Calculated properties

HNaO (Cmc21) by evGW0@r²SCAN → calculated E_g^dir 7.394 eV
Cl6Cs2KTl (Fm-3m) by DD-RSH-CAM → calculated E_g^dir 5.733 eV
SnGe3S4 (Pm), +2.4% biaxial strain in the (001) plane by rVV10 → calculated E_g^dir 1.304 eV; vs experiment: Ge0.75Sn0.25S (Pnma): smallest direct gap = 1.43 eV (nanostructure, diffuse reflectance)
MgO2Zn (Cmmm) by HSE06 → calculated E_g^dir 3.781 eV; vs experiment: MgO2Zn (alloy, P63mc): band gap = 4.5 eV (film)
BaGe2O6Sr (Fm-3m) by HSE12 → calculated E_g^dir 2.167 eV
Al5P3Sb2 (R3m), -1.5% biaxial strain in the (10-10) plane by HLE17 → calculated E_g^dir 0.986 eV
Cl2Cs2F4Ti (C2/m), at 1 GPa by HSE06 → calculated E_g^dir 4.943 eV
BaBe2P2 (P-3m1) by HSEsol → calculated E_g^dir 1.002 eV
O4SnZn2 (I-42m) by r²SCAN0 → calculated E_g^dir 3.751 eV
BrCaS2Sb (C2/m) by r²SCAN+rVV10 → calculated E_g^dir 1.893 eV
Mg3STe2 (P-3m1) by DD-r²SCANH → calculated E_g^dir 2.589 eV
CoGeHfMn (F-43m) by B3PW91 → calculated E_g^dir 1.708 eV